First-principles data

1T-CrTe2 (P-3m1), sheet, 1 layer; rev-vdW-DF2; E_vac − EF 5.30 eV
VTaO4 (Pmma); DFT-PBEsol; calculated band gap 0.00 eV
rhombohedral BiI3; r2SCAN+D3(BJ); atomic volume 43.6 Å^3/atom; vs lab value: volume 42.23 Å³/atom (diffraction)
Si4Ge3Sn (P3m1), V_Si⁰ center (next to 1 Ge and 3 Sn), 32-atom supercell, referenced to the pure elements; vdW-DF-cx (remark: doubtful: it includes the strain energy of another functional's geometry); E_form 0.83 eV